Computed values

According to r2SCAN meta-GGA, BiGaO3 (Pcca) (-1.2% uniaxial strain along [001]) has a low-frequency dielectric constant of 26.9.
At the DFT (PBEsol) level, SrIn2O4 (C2) shows a low-frequency dielectric constant of 11.9. Experimentally, SrIn2O4 (Pnma) has a static permittivity of 11.2 (polycrystal, infrared reflectivity).
At the CAM-B3LYP level, Rb2LiAlCl6 (Fm-3m) shows a calculated minimum direct band gap of 8.583 eV.
According to r2SCAN meta-GGA, Cs3RbPb4Br12 (Pm) has a conduction-band effective mass of 0.69 m₀.
According to r2SCAN meta-GGA, K3HCl2 (P-3m1) (keeping the Rb3HCl2 lattice) has a low-frequency dielectric constant of 9.8.
At the DFT-LDA level, MoWGe2Si2 (C2/m) shows a DOS within ~0.2 eV of E_F of 0.160 states/eV per atom.
According to r2SCAN meta-GGA, Al2NP (P3m1) has an E_form of -0.84 eV/atom.
According to DFT (PBEsol), Sc2AuAg3 (P4mm) has an elastic stiffness coefficient c33 of 199.4 GPa, an elastic stiffness coefficient c44 of 56.60 GPa and an isotropic Poisson ratio (VRH) of 0.327.
At the PET-OMAD-S (machine-learned potential) level, cubic Hf3N4 (I-43d) (+3% uniaxial strain along [110]) shows a ΔE vs. the undeformed cell of 8.611 meV per atom and a uniaxial stress (+ tensile, − compressive) of 7.960 GPa.
According to DFT (PBEsol), Ti7TaC4 (R3m) (remark: doubtful) has a 300 K lattice-scattering resistivity in the basal plane of 58.98 uOhm cm, a ρ_ph(300 K) along c of 67.41 uOhm cm, an electron-phonon mass enhancement parameter λ of 0.483 and an electron mean free path at 300 K of 6.665 nm.
At the r2SCAN+rVV10 level, Hf2Ge (I4/mcm) (applied [001]–[110] shear of +3%) shows a DOS within ~0.2 eV of E_F of 0.322 states/eV per atom.
At the HSE06 hybrid DFT level, MoS3 (Pbcn) (remark: doubtful: it relaxed to a cell whose proportions differ from the given one's by over 8%) shows a volume of 26.7 Å³ per atom.
At the r2SCAN meta-GGA level, SnGe (P63mc) (-1% uniaxial strain along [0001]) shows a volume of 28.5 Å³ per atom.
According to DFT (PBEsol), ZrMo2C (Cmmm) has a DOS within ~0.2 eV of E_F of 0.846 states/eV per atom, a ⟨v_F⟩ of 3.388 10⁵ m/s, a Drude ħω_p (rms average over x, y and z) of 4.905 eV and a ⟨ρλ⟩ (orientational average) of 8.809 10⁻¹⁶ Ω m².
At the MS-B86bl level, CsTlSe (P4/nmm) (remark: doubtful) shows a conduction-band effective mass of 0.46 m₀.
According to mBJ, CaMgAsCl (R-3m) (at 6 GPa) has a calculated band gap of 2.62 eV.
According to HSE06 hybrid DFT, aluminum diboride (P6/mmm) (uniaxially strained by -0.5% along [0001]) has a frequency of the lowest Γ-point optical mode (negative values denote imaginary frequencies) of 306.8 cm-1.
According to DFT (PBEsol), lithium aluminum disulfide (I-42d) has a low-frequency dielectric constant of 6.9.
According to DFT (PBEsol), SrAu2SiS3Se (P1) (remark: without LO-TO splitting) has a highest optical phonon frequency at Γ of 497 cm-1.
At the MACE-MPA-0 (machine-learned potential) level, RbCu3TeSe (P3m1) shows a volume of 30.1 Å³ per atom.
According to r2SCAN meta-GGA, Cd5S4Se (R3m) has an E_form of -0.81 eV/atom.
At the PBEsol+DMFT level, TiCu (Pmma) shows a largest long-lived d-shell local moment in the paramagnetic state of 0.303 μB, a largest instantaneous d-shell magnetic moment of 1.702 μB and an effective mass enhancement of 1.280.
At the SevenNet-0+D3(BJ) (machine-learned potential) level, BaMg5P4 (P-3m1) shows a bulk modulus B_0 of 62 GPa.
At the MS1 level, HgPb4S5 (R-3m) (remark: doubtful: it includes the strain energy of another functional's geometry) shows an E_form of -0.36 eV/atom.
According to HSE06 hybrid DFT, GaBAsSb (I212121) has a calculated band gap of 0.91 eV.
At the SevenNet-l3i5 (machine-learned potential) level, CsIrO2 (R-3m) shows an elastic stiffness coefficient c44 of 29.62 GPa, an isotropic Poisson ratio (VRH) of 0.308, a v_L (polycrystal) of 4.398 km s⁻¹, a speed of sound (shear waves, polycrystal) of 2.315 km s⁻¹ and a θ_D from elastic constants of 309.0 K.
At the DFT (PBEsol) level, CuInS2 (R3m) shows an E_form of -0.46 eV/atom. In experiments on CuInS2 (I-42d), the formation enthalpy is -221.7 kJ/mol.
According to DFT-LDA, Pb3Cd2S2Se3 (R3m) has a frequency of the lowest Γ-point optical mode (negative values denote imaginary frequencies) of 37.78 cm-1.
At the DFT (PBEsol) level, MgSc2Ti (P4/mmm) (remark: without LO-TO splitting) shows a highest optical phonon frequency at Γ of 259 cm-1.
According to PET-OMAD-S (machine-learned potential), V4Mo (R-3m) (under 8 GPa) (remark: without LO-TO splitting) has a highest optical phonon frequency at Γ of 276 cm-1.
At the r2SCAN+rVV10 level, Mn2FeCo (Pmm2) (under 4 GPa) shows a DOS within ~0.2 eV of E_F of 1.040 states/eV per atom and a ⟨v_F⟩ of 2.962 10⁵ m/s.
At the DFT (PBEsol) level, Pd2InTi (P4/mmm) shows a calculated band gap of 0.00 eV.